Simulation summary

1. rock-salt HfN (Fm-3m), pressurized to 1.5 GPa: DFT-PBEsol average volume per atom 11.3 Å^3/atom [experiment: HfN (Fm-3m) at ambient pressure: volume 11.53 Å³/atom (diffraction)]
2. hexagonal CdS: DFT-PBEsol average volume per atom 24.8 Å^3/atom [experiment: volume 25.12 Å³/atom (diffraction)]
3. antifluorite Na2S (Fm-3m): DFT-PBEsol average volume per atom 22.9 Å^3/atom [experiment: volume 23.39 Å³/atom (diffraction)]
4. delafossite InCuO2, pressurized to 3 GPa: PET-OMAD-S (machine-learned potential) average volume per atom 13.3 Å^3/atom [experiment: InCuO2 (R-3m) at ambient pressure: volume 13.60 Å³/atom (diffraction)]
5. GaAlP2 (P3m1): PET-OMAD-S (machine-learned potential) average volume per atom 20.3 Å^3/atom
6. Ta3NbC4 (I4/mmm): DFT-r2SCAN average volume per atom 11.1 Å^3/atom
7. Cd3ZnTe4 (P-43m): PET-OMAD-S (machine-learned potential) average volume per atom 32.6 Å^3/atom
8. B2 AlRu (Pm-3m): DFT-r2SCAN average volume per atom 13.3 Å^3/atom [experiment: volume 13.39 Å³/atom (diffraction)]
9. Cs2PtC2 (P-3m1): DFT-PBE average volume per atom 30.1 Å^3/atom [experiment: volume 28.71 Å³/atom (diffraction)]
10. Nb2Hf2C3 (I4/mmm): DFT-PBE average volume per atom 13.5 Å^3/atom
11. PdTe2 (P-3m1): DFT-r2SCAN average volume per atom 25.0 Å^3/atom [experiment: volume 23.90 Å³/atom (113 K, diffraction)]
12. Ba-I: DFT-r2SCAN average volume per atom 65.2 Å^3/atom [experiment: volume 62.50 Å³/atom (5 K, diffraction)]